DFT results

| formula | space group | system | method | result | measured |
|---|---|---|---|---|---|
| B₂Al₄As₅P | P3m1, no. 156 | - | DFT-HSE06 | calculated smallest direct gap 1.095 eV; harmonic mean of the directional hole effective masses 0.305 m₀ | - |
| pyrochlore bismuth stannate | - | +1% biaxial strain parallel to (110) | DFT-HSE06 | calculated smallest direct gap 4.194 eV; strain energy 2.345 meV per atom; mean biaxial stress (tension positive) 2.952 GPa | - |
| Ni₃ZnO₇ | R3̄, no. 148 | biaxially strained by +2% in the (0001) plane, cell otherwise fixed | DD-RSH-CAM | calculated smallest direct gap 2.853 eV | - |
| LiCoCl₃ | Cmc2₁, no. 36 | ferromagnetic (001) planes stacked antiferromagnetically | HSE06+D3(BJ) | calculated smallest direct gap 4.201 eV; highest spin moment of any atom 2.645 μB | - |
| KH₂PO₃S | Cm, no. 8 | - | PBE0@PBE | calculated smallest direct gap 6.825 eV | - |
| Bi6WO12 | R-3 | - | DFT-HSE06 | calculated smallest direct gap 3.716 eV | - |
| Ag₂HgSiS₄ | Pmn2₁, no. 31 | - | GW (G₀W₀@PBEsol) | calculated smallest direct gap 1.349 eV; median energy of optical excitations 6.107 eV | - |
| ordered AlSe₀.₅S₀.₅ | P2/m, no. 10 | - | AM05 | calculated smallest direct gap 1.666 eV | - |
| He (helium) | Fm3̄m, no. 225 | - | DD-r2SCANH | calculated smallest direct gap 29.02 eV | - |
| C₂₀H₁₈ | C2, no. 5 | biaxially strained by +3.6% in the (001) plane, cell otherwise fixed | r2SCAN+rVV10 | calculated smallest direct gap 3.371 eV | - |
| NaLiMoO₄ | I4̄, no. 82 | - | DD-RSH-CAM | calculated smallest direct gap 9.084 eV | - |
| InN (indium nitride) | P4₂/mnm, no. 136 | -0.5% biaxial strain parallel to (001) | B3PW91 | calculated smallest direct gap 1.136 eV | unstrained InN (P63mc): band gap 0.7 eV (photoluminescence) |